First-principles data

PET-MAD-S 1.6+D3(BJ) (machine-learned potential) gives tetragonal ZrSiO4 [P4/nbm] a direction-averaged lattice contribution to the thermal conductivity at 300 K of 16.19 W m-1 K-1, a 300 K lattice thermal conductivity (LTC) transverse to the c axis of 14.21 W m-1 K-1, a κL along the c axis at 300 K of 20.15 W m-1 K-1 and a directionally averaged lattice thermal conductivity at 300 K without isotope scattering of 16.57 W m-1 K-1. When ZrSiO4 (zircon, I41/amd) is measured, the thermal conductivity is 5.02 W/(m K) (ceramic, 298 K), the thermal conductivity is 0.0401 W/(cm K) (single crystal, in the basal plane, 318.7 K, natural crystal with some impurity) and the thermal conductivity is 4.05 W/(m K) (single crystal, along c, 311 K, natural mineral, high vacuum apparatus).
GGA-PBEsol gives CuAu-ordered GaAs0.5P0.5 [P-4m2] a direction-averaged lattice contribution to the thermal conductivity at 300 K of 38.26 W m-1 K-1, a 300 K lattice thermal conductivity (LTC) transverse to the c axis of 40.18 W m-1 K-1, a κL along the c axis at 300 K of 34.41 W m-1 K-1 and a directionally averaged lattice thermal conductivity at 300 K without isotope scattering of 39.13 W m-1 K-1. Measurements on GaAs0.5P0.5 (alloy, F-43m) find a thermal conductivity of 0.14 W/(cm K) (polycrystal, 273 K, Te-, Se- or Si-doped, n = 2-4e18 cm-3).
PET-OMat-S+D3(BJ) (machine-learned potential) gives CdZn5Te6 [P3m1] a direction-averaged lattice contribution to the thermal conductivity at 300 K of 4.139 W m-1 K-1, a 300 K lattice thermal conductivity (LTC) transverse to the c axis of 4.730 W m-1 K-1, a κL along the c axis at 300 K of 2.956 W m-1 K-1 and a directionally averaged lattice thermal conductivity at 300 K without isotope scattering of 4.229 W m-1 K-1.
PET-OMAD-S (machine-learned potential) predicts that chalcopyrite ZnSnP2 [I-42d] has a direction-averaged lattice contribution to the thermal conductivity at 300 K of 36.50 W m-1 K-1, a 300 K lattice thermal conductivity (LTC) transverse to the c axis of 36.17 W m-1 K-1, a κL along the c axis at 300 K of 37.16 W m-1 K-1 and a directionally averaged lattice thermal conductivity at 300 K without isotope scattering of 41.93 W m-1 K-1. In experiments on ZnSnP2 (I-42d), the thermal conductivity is 4.2 W/(m K) (polycrystal, 300 K, flash thermal diffusivity).
PET-MAD-S 1.6 (machine-learned potential) gives tetragonal ZnAl2Te4 [P-42m] a direction-averaged lattice contribution to the thermal conductivity at 300 K of 8.169 W m-1 K-1, a 300 K lattice thermal conductivity (LTC) transverse to the c axis of 8.848 W m-1 K-1, a κL along the c axis at 300 K of 6.811 W m-1 K-1 and a directionally averaged lattice thermal conductivity at 300 K without isotope scattering of 8.515 W m-1 K-1.
GGA-PBEsol predicts that trigonal ordered MgSe0.5S0.5 [P3m1] (2/2 superlattice) has a direction-averaged lattice contribution to the thermal conductivity at 300 K of 10.26 W m-1 K-1, a 300 K lattice thermal conductivity (LTC) transverse to the c axis of 12.42 W m-1 K-1, a κL along the c axis at 300 K of 5.940 W m-1 K-1 and a directionally averaged lattice thermal conductivity at 300 K without isotope scattering of 10.71 W m-1 K-1.
GGA-PBEsol gives monoclinic ordered Ba0.2Ca0.8O [C2/m] (remark: doubtful) a direction-averaged lattice contribution to the thermal conductivity at 300 K of 2.687 W m-1 K-1 and a directionally averaged lattice thermal conductivity at 300 K without isotope scattering of 2.696 W m-1 K-1.
PET-MAD-S 1.6 (machine-learned potential) predicts that tetragonal Mg5ZnO6 [P4/mmm] (under 3 GPa) has a direction-averaged lattice contribution to the thermal conductivity at 300 K of 23.59 W m-1 K-1, a 300 K lattice thermal conductivity (LTC) transverse to the c axis of 26.41 W m-1 K-1, a κL along the c axis at 300 K of 17.95 W m-1 K-1 and a directionally averaged lattice thermal conductivity at 300 K without isotope scattering of 25.21 W m-1 K-1.
PET-OMAD-S (machine-learned potential) gives tetragonal Ga2AlAs3 [I-4m2] (-1% (001) biaxial strain) a direction-averaged lattice contribution to the thermal conductivity at 300 K of 26.20 W m-1 K-1, a 300 K lattice thermal conductivity (LTC) transverse to the c axis of 27.99 W m-1 K-1 and a directionally averaged lattice thermal conductivity at 300 K without isotope scattering of 26.52 W m-1 K-1.
GGA-PBEsol gives trigonal NaGaS2 [P-3m1] (remark: doubtful: two programs disagree under PBEsol) a direction-averaged lattice contribution to the thermal conductivity at 300 K of 3.149 W m-1 K-1, a 300 K lattice thermal conductivity (LTC) transverse to the c axis of 3.612 W m-1 K-1, a κL along the c axis at 300 K of 2.223 W m-1 K-1 and a directionally averaged lattice thermal conductivity at 300 K without isotope scattering of 3.157 W m-1 K-1.
PET-MAD-S 1.6 (machine-learned potential) predicts that tetragonal Cs2Mg2AsSb [P4mm] (remark: doubtful) has a direction-averaged lattice contribution to the thermal conductivity at 300 K of 1.760 W m-1 K-1, a 300 K lattice thermal conductivity (LTC) transverse to the c axis of 2.297 W m-1 K-1, a κL along the c axis at 300 K of 0.684 W m-1 K-1 and a directionally averaged lattice thermal conductivity at 300 K without isotope scattering of 1.776 W m-1 K-1.
PET-OMat-S (machine-learned potential) predicts that GaAl4N5 [Immm] (at 6 GPa) has a direction-averaged lattice contribution to the thermal conductivity at 300 K of 26.38 W m-1 K-1 and a directionally averaged lattice thermal conductivity at 300 K without isotope scattering of 26.53 W m-1 K-1.
PET-OMAD-S (machine-learned potential) gives ferroelectric LiNbO3 [R3c] a direction-averaged lattice contribution to the thermal conductivity at 300 K of 4.238 W m-1 K-1, a 300 K lattice thermal conductivity (LTC) transverse to the c axis of 3.673 W m-1 K-1, a κL along the c axis at 300 K of 5.369 W m-1 K-1 and a directionally averaged lattice thermal conductivity at 300 K without isotope scattering of 4.246 W m-1 K-1. As measured, it has a thermal conductivity of 4.6 W/(m K), a thermal conductivity of 4.5 W/(m K) (single crystal, in the basal plane, 300 K) and a thermal conductivity of 4.4 W/(m K) (single crystal, along c, 300 K).
r²SCAN predicts that hexagonal ordered Ba0.875Sr0.125O [P-6m2] has a direction-averaged lattice contribution to the thermal conductivity at 300 K of 2.769 W m-1 K-1, a 300 K lattice thermal conductivity (LTC) transverse to the c axis of 2.500 W m-1 K-1, a κL along the c axis at 300 K of 3.306 W m-1 K-1 and a directionally averaged lattice thermal conductivity at 300 K without isotope scattering of 2.773 W m-1 K-1.
PET-OMat-S (machine-learned potential) predicts that tetragonal GaB2N2P [I-4m2] (under 6 GPa) has a direction-averaged lattice contribution to the thermal conductivity at 300 K of 51.22 W m-1 K-1, a 300 K lattice thermal conductivity (LTC) transverse to the c axis of 59.66 W m-1 K-1 and a directionally averaged lattice thermal conductivity at 300 K without isotope scattering of 54.10 W m-1 K-1.
r²SCAN gives Mg3ZnO4 [P-43m] (at 16 GPa) a direction-averaged lattice contribution to the thermal conductivity at 300 K of 40.35 W m-1 K-1 and a directionally averaged lattice thermal conductivity at 300 K without isotope scattering of 43.72 W m-1 K-1.